Computed values

r2SCAN+rVV10 run on germanium carbide (No. 160) finished: volume = 12 Å³ per atom
HSE run on Sc2AsTe (P63/mmc) (remark: doubtful: it includes the strain energy of another functional's geometry) finished: formation energy = -1.6 eV per atom
HSEsol run on ordered Hg0.75Zn0.25Se0.5Te0.5 (No. 25) finished: calculated band gap = 0.2 eV
r²SCAN run on ordered W0.75Mo0.25 (No. 225) finished: mean Fermi velocity = 6.232 10⁵ m/s, Drude plasma energy (mean over directions) = 7.274 eV, resistivity times mean free path, ρλ (mean over directions) = 8.696 10⁻¹⁶ Ω m²
r²SCAN run on BaSb2Al2O7 (No. 155) finished: volume = 17 Å³ per atom
HISS+SOC run on ordered MgS0.5Te0.5 (No. 160), shear strain of +4.5% between the [1-100] and [0001] directions finished: calculated band gap = 2.4 eV
HSE run on boron phosphide (No. 166) (remark: doubtful: it includes the strain energy of another functional's geometry) finished: formation energy = -0.4 eV per atom; vs experiment: BP (F-43m): formation enthalpy = -115.5 kJ/mol (298 K, fluorine combustion calorimetry)
RPA@r2SCAN run on NiW (No. 123) finished: formation energy = 0.1 eV per atom
SG4 run on In4CsI5 (No. 87) finished: hole mass (harmonic mean over directions) = 0.699 m_e
r²SCAN run on Al5NAs4 (Imm2) finished: highest zone-centre vibration of the computed cell = 658.6 cm⁻¹
PET-MAD-S 1.6 (machine-learned potential) run on Sr3AsP (P3m1) (remark: doubtful: it relaxed to a cell whose proportions differ from the given one's by over 8%) finished: highest zone-centre vibration of the computed cell = 233.2 cm⁻¹, energy of mixing from Sr3P2 and Sr3As2 in the P-3m1 structure = 2.307 meV/atom
PET-MAD-S 1.6 (machine-learned potential) run on L12 CdPt3, biaxially strained by +1.6% in the (001) plane, cell otherwise fixed finished: lowest optical phonon at the zone centre (negative if imaginary) = 95.16 cm⁻¹
PET-MAD-S 1.6 (machine-learned potential) run on Rh4CaP3 (No. 123) finished: bulk modulus = 146 GPa
HSE run on VTlK2Se4 (No. 121), [001] axis strained uniaxially by -1% finished: calculated band gap = 2.2 eV
HSE run on V3Mo3Ni2 (R32) (remark: doubtful: the cell isn't fully relaxed) finished: formation energy = 0.0 eV per atom
HSE run on chalcopyrite CuBS2 finished: formation energy = -0.5 eV per atom